The (110) surface plane of lutetium cobalt germanide (Lu5Co4Ge10) in No. 127 (non-spin-polarized) was studied in DFT (r2SCAN), where its work function equals 3.58 eV. The (010) surface of CsBaAu2Al in Cmcm was studied in DFT (r2SCAN), where its work function equals 1.86 eV. The (310) surface plane of B2 BeNi was studied in DFT (r2SCAN), where its work function equals 4.38 eV. Within DFT (r2SCAN), the (12-32) surface plane of intermetallic Zr2WRe3 in No. 166 is found to have a work function of 3.89 eV. The (100) surface plane of L10 NiCo in No. 123 was studied in DFT (r2SCAN), where its work function equals 4.52 eV. Within DFT (r2SCAN), the (0001) surface of Mo4PdAuN2 in P-3m1 is found to have a work function of 5.07 eV. The (310) surface plane of copper phosphide (Cu3P) in No. 220 was studied in DFT (r2SCAN), where its work function equals 4.68 eV. Measurements on Cu3P (P63cm) find a work function of 5.2 eV (photoelectron yield spectroscopy). The (001) surface plane of yttrium aluminum nitride (Y2AlN) in No. 63 was studied in DFT (r2SCAN), where its work function equals 2.88 eV. Within DFT (r2SCAN), the (201) surface of NaZrPd6 in P4/mmm is found to have a work function of 4.05 eV. Within DFT (r2SCAN), the (102) surface of YPd in Pnma is found to have a work function of 3.22 eV. The (001) surface of HfGeSi in Cmcm was studied in DFT (r2SCAN), where its work function equals 4.23 eV. The (112) surface plane of intermetallic NiGa2 in No. 71 (non-spin-polarized) was studied in DFT (r2SCAN), where its work function equals 4.44 eV. Within DFT (r2SCAN), the (102) surface of TiW2Au in P42/mmc is found to have a work function of 4.51 eV. The (0001) surface of Ti3Au2C2 in R-3m was studied in DFT (r2SCAN), where its work function equals 3.63 eV. The (100) surface of Tm3Pd3Ga8 in Immm was studied in DFT (r2SCAN), where its work function equals 4.22 eV. Within DFT (r2SCAN), the (30-2) surface plane of Zr6Hf2C5O4 in No. 12 is found to have a work function of 2.69 eV. The (101) surface of ScPd5Sn in P4/mmm was studied in DFT (r2SCAN), where its work function equals 4.44 eV. Within DFT (r2SCAN), the (001) surface plane of scandium niobium fluoride (Sc4Nb4F27) in No. 139 is found to have a work function of 5.38 eV. The (0001) surface plane of Au2Ti4SiN2 in No. 194 was studied in DFT (r2SCAN), where its work function equals 4.25 eV. The (20-21) surface plane of aluminum tantalum sulfide (Al2TaS6) in No. 162 was studied in r2SCAN+D4, where its work function equals 6.07 eV. The (210) surface plane of intermetallic ScRu2Ga in No. 225 was studied in DFT (r2SCAN), where its work function equals 4.05 eV. The (30-31) surface of LaRu3B2 in P6/mmm was studied in DFT (r2SCAN), where its work function equals 3.26 eV. Within DFT (r2SCAN), the (110) surface plane of titanium cobalt germanide (TiCoGe) in No. 216 is found to have a work function of 4.18 eV. The (210) surface plane of orthorhombic Ni2Ge (non-spin-polarized) was studied in DFT (r2SCAN), where its work function equals 4.87 eV. The (14-50) surface plane of intermetallic NaLu6Pt7 in No. 148 was studied in DFT (r2SCAN), where its work function equals 3.46 eV. Within DFT (r2SCAN), the (0001) surface of Ti6Sn2C5 in P-3m1 is found to have a work function of 4.93 eV. The (10-14) surface of TiVN2 in R-3m was studied in DFT (r2SCAN), where its work function equals 3.14 eV. The (100) surface plane of intermetallic Y2Ir3Al9 in No. 63 was studied in DFT (r2SCAN), where its work function equals 4.22 eV. The (110) surface plane of intermetallic WMo2Ni3Pd3 in No. 59 (non-spin-polarized) was studied in DFT (r2SCAN), where its work function equals 4.95 eV. Within r2SCAN+rVV10, the (121) surface plane of In4Te3Se in No. 13 is found to have a work function of 4.50 eV. The (110) surface plane of potassium tungsten oxide (KWO3) in No. 221 was studied in DFT (r2SCAN), where its work function equals 3.54 eV. The (0001) surface of GaTiTeSe2Cl in P-3m1 was studied in r2SCAN+D4, where its work function equals 6.66 eV.